{"formula": "CaSnO₂", "sg": "Pmmn", "xc": "DFT-r2SCAN", "volume [Å³/atom]": 18.8}
{"formula": "MgTe", "sg": "R3m", "case": "(0001) in-plane biaxial strain of -1%", "xc": "DFT-PBEsol", "volume [Å³/atom]": 33.0, "experiment": "unstrained MgTe (P63mc): volume = 32.42 Å³/atom (diffraction)"}
{"formula": "TaNb₂W₂Ti", "sg": "Cmmm", "xc": "r²SCAN+SOC", "volume [Å³/atom]": 17.1}
{"formula": "ZnMoO4", "sg": "P2/c", "case": "-1.5% uniaxial strain along [001]", "xc": "LC-ωPBE", "volume [Å³/atom]": 10.9, "experiment": "unstrained ZnMoO4 (P-1): volume = 14.27 Å³/atom (diffraction)"}
{"formula": "LiLuSTe", "sg": "P3m1", "xc": "DFT-PBEsol", "volume [Å³/atom]": 24.9}
{"formula": "Ga2AlPAs2", "sg": "P3m1", "case": "at 8 GPa", "xc": "ωB97X", "volume [Å³/atom]": 20.3}
{"formula": "Pd₂CuZn₅", "sg": "I4/mmm", "xc": "MACE-MPA-0 (machine-learned potential)", "volume [Å³/atom]": 14.0}
{"formula": "Ca3BAsO3", "sg": "P63/mmc", "xc": "DFT-PBEsol", "volume [Å³/atom]": 16.6}